{"formula": "monoclinic In2Te3 (indium sesquitelluride)", "sg": "Cc", "xc": "HSE06", "theoretical energy band gap [eV]": 1.2, "experimental value": "In2Te3 (sphalerite, high-temperature, F-43m): band gap 1.0 eV (298 K, approximate)"}
{"formula": "orthorhombic disilver chromate", "xc": "HSE06", "theoretical energy band gap [eV]": 2.5, "experimental value": "band gap 1.75 eV (powder)"}
{"formula": "rhombohedral strontium zirconium nitride SrZrN2", "sg": "R-3m", "xc": "HSE06", "theoretical energy band gap [eV]": 1.2}
{"formula": "La3Au3As4", "sg": "I-43d", "xc": "HSE06", "theoretical energy band gap [eV]": 1.3}
{"formula": "cubic barium gallium tantalum oxide Ba2GaTaO6", "sg": "Fm-3m", "xc": "an optimally tuned hybrid with spin-orbit coupling", "theoretical energy band gap [eV]": 6.0}
{"formula": "monoclinic sodium indium vanadium oxide Na3InV2O8", "sg": "C2/m", "xc": "HSE06", "theoretical energy band gap [eV]": 4.9}
{"formula": "β-Zn2V2O7", "sg": "C2/m", "xc": "HSE06", "theoretical energy band gap [eV]": 3.5}
{"formula": "tetragonal CrO (chromous oxide)", "sg": "P4_2/m", "xc": "r²SCAN+U", "theoretical energy band gap [eV]": 1.1}
{"formula": "monoclinic beryllium palladium fluoride BePdF6", "sg": "C2", "xc": "r2SCAN", "theoretical energy band gap [eV]": 1.6}
{"formula": "vacancy-ordered double perovskite cesium hexachloroplatinate(IV)", "xc": "HSEsol", "theoretical energy band gap [eV]": 3.5, "experimental value": "optical gap 2.16 eV (powder)"}
{"formula": "KAsO3", "sg": "C2221", "xc": "HSE06", "theoretical energy band gap [eV]": 5.5}
{"formula": "cubic cesium mercury palladium fluoride Cs2HgPdF6", "sg": "Fm-3m", "xc": "HSE06", "theoretical energy band gap [eV]": 2.5}
{"formula": "monoclinic LiBeBO3", "sg": "Cc", "xc": "HSE06", "theoretical energy band gap [eV]": 9.7}
{"formula": "hexagonal beryllium aluminum boride Be2AlB2", "sg": "P6_3/mmc", "xc": "r2SCAN", "theoretical energy band gap [eV]": 0.0}
{"formula": "orthorhombic Be2B2O5", "sg": "Aea2", "xc": "r2SCAN", "theoretical energy band gap [eV]": 8.3}
{"formula": "tetragonal magnesium zinc phosphide MgZn2P2", "sg": "P4_2/nmc", "xc": "HSE06", "theoretical energy band gap [eV]": 1.8}
{"formula": "triclinic cesium silver gold telluride CsAg2AuTe2", "sg": "P-1", "xc": "HSE06", "theoretical energy band gap [eV]": 1.4}
{"formula": "tetragonal Rb3Nb(O2)4 (rubidium tetraperoxoniobate)", "sg": "I-42m", "xc": "HSE06", "theoretical energy band gap [eV]": 4.7}
{"formula": "tetragonal rubidium silver arsenide RbAg2As", "sg": "I4_1/amd", "xc": "HSE06", "theoretical energy band gap [eV]": 0.9}
{"formula": "monoclinic potassium lanthanum hafnium sulfide KLaHf2S6", "sg": "C2/m", "xc": "HSE06", "theoretical energy band gap [eV]": 2.9}
{"formula": "triclinic SbB2O4F", "sg": "P1", "xc": "r²SCANh", "theoretical energy band gap [eV]": 4.9}
{"formula": "orthorhombic EuSi2O2N2", "sg": "Cmc2_1", "xc": "r2SCAN", "theoretical energy band gap [eV]": 0.1}
{"formula": "cubic rubidium manganese chloride Rb4Mn3Cl12", "sg": "Im-3m", "xc": "r²SCAN+U", "theoretical energy band gap [eV]": 0.0}
{"formula": "hexagonal BaO2 (barium dioxide)", "sg": "P6_3/mmc", "xc": "DD-r²SCANH with spin-orbit coupling", "theoretical energy band gap [eV]": 6.1}
{"formula": "tetragonal TiGe2O6", "sg": "P4_2/mnm", "xc": "HSE06", "theoretical energy band gap [eV]": 3.3}
{"formula": "monoclinic TlCa(NO2)3", "sg": "Cm", "xc": "HSE06", "theoretical energy band gap [eV]": 4.2}
{"formula": "defect chalcopyrite ZnGa2Te4", "sg": "I-4", "xc": "HSE06", "theoretical energy band gap [eV]": 1.9, "experimental value": "band gap 1.35 eV (defect chalcopyrite, 298 K, structure uncertain)"}
{"formula": "Bi4Al3I13", "sg": "Cm", "xc": "HSE06", "theoretical energy band gap [eV]": 1.8}
{"formula": "orthorhombic copper beryllium aluminum selenide CuBeAlSe3", "sg": "C222", "case": "non-spin-polarized", "xc": "HSE06", "theoretical energy band gap [eV]": 2.6}
{"formula": "trigonal LaGaTeO6", "sg": "P312", "xc": "r²SCANh", "theoretical energy band gap [eV]": 5.1}
{"formula": "cubic uranium rhenium silicide U4Re7Si6", "sg": "Im-3m", "xc": "PBE", "theoretical energy band gap [eV]": 0.0}
{"formula": "trigonal Ge2Sb2Te4Se", "sg": "P3m1", "xc": "HSE06", "theoretical energy band gap [eV]": 0.6, "experimental value": "Ge2Sb2Te4Se (alloy, R-3m): band gap 0.59 eV (film, FTIR reflectance and ellipsometry)"}